DFT results

[PBEsol] Ag4La2Mg4Nd in Immm, orthorhombic: maximum local spin moment = 3.278 μB
[LDA] CaCoF5 in C2/m, monoclinic: maximum local spin moment = 2.998 μB
[TASK] antifluorite Cl6K2Re in Fm-3m, cubic, +3% uniaxial deformation along [001], cell otherwise fixed (remark: not the ground state): maximum local spin moment = 2.471 μB; vs observed: unstrained Cl6K2Re (Fm-3m): ordered moment = 2.7 μB (for Re, neutron diffraction)
[LDA] Rb2MnCl6 in Fm-3m, spins parallel: maximum local spin moment = 2.692 μB
[PBEsol] rosiaite-type NiSb2O6 in P-31m, at 6 GPa: maximum local spin moment = 1.587 μB; vs observed: NiSb2O6 (P42/mnm) at ambient pressure: ordered moment = 1.6 μB (for Ni, 1.5 K, neutron powder diffraction)
[HSE06] AlCuF6Rb in P312, trigonal: maximum local spin moment = 0.784 μB
[r²SCAN+rVV10] Hf2S5SeV in Cm, monoclinic: maximum local spin moment = 1.179 μB
[M06-SX] MnPdS3Se in Cm, monoclinic, +0.8% [010] uniaxial strain: maximum local spin moment = 3.757 μB
[OFR2] Br3RbTi in P6_3/mmc, hexagonal, (11-20) biaxial strain, ε = -1.6% (remark: doubtful: the k-mesh, or the interpolation on it, may be too coarse): maximum local spin moment = 1.071 μB
[HLE17] FeIO6Rb in P312, trigonal, at 10 GPa: maximum local spin moment = 1.919 μB
[PBEsol] Cl6Mn2Pb in P-31m, trigonal, -1% [0001] uniaxial strain: maximum local spin moment = 4.400 μB, E_MAE (easy axis > 0) = -0.040 meV per atom, magnetocrystalline anisotropy energy density (positive for an easy axis) = -0.257 MJ/m³, orbital contribution to the magnetic moment of the most magnetic element = 0.005 μB, E(ε) − E(0) = 0.255 meV per atom, uniaxial stress σ (positive in tension) = -0.268 GPa
[HSE06] MoTe4V in P-3m1, trigonal, (0001) biaxial strain, ε = +1%: maximum local spin moment = 1.476 μB
[PBE+U] Eu5P6Pb2 in Pbam, orthorhombic: maximum local spin moment = 6.720 μB
[PBEsol] Eu3SnTe5Zn in R3m, rhombohedral: maximum local spin moment = 6.849 μB
[TASK] FrCrTe2 in R-3m: maximum local spin moment = 3.756 μB
[LDA+U] CNiO5 in P1, triclinic, parallel spins: maximum local spin moment = 1.457 μB
[HSE06] CrP2Se6 in R3, rhombohedral, (0001) plane strained biaxially by +3%, remaining dimensions unchanged: maximum local spin moment = 3.092 μB
[AM05] Br6CoSn in R-3, rhombohedral: maximum local spin moment = 2.391 μB
[HSE06+D3(BJ)] HfS4V in C2/m, monoclinic: maximum local spin moment = 1.100 μB
[PBEsol] MnPPd in Pmmn, orthorhombic, spin spiral, turn angle 90°: maximum local spin moment = 1.523 μB, energy relative to the ferromagnetically initialized state = 140.4 meV per Mn atom, DOS near E_F (about ±0.4 eV) = 0.866 states/eV per atom
[HSE06] M'-ErO4Ta, in the ScTaO4 lattice: maximum local spin moment = 2.955 μB
[PBEsol] MnCO3 in P2/c, spins 120° spiral: maximum local spin moment = 4.470 μB, energy relative to the ferromagnetically initialized state = -24.98 meV per Mn atom; vs observed: MnCO3 (calcite, R-3c): ordered moment = 5 μB (for Mn)
[PBEsol+SOC] MnO6SrW in P312, trigonal: maximum local spin moment = 2.697 μB, largest orbital moment magnitude on any atom = 0.023 μB
[PBEsol] Cr5CsSe8 in C2/m, monoclinic, at 1 GPa: maximum local spin moment = 2.945 μB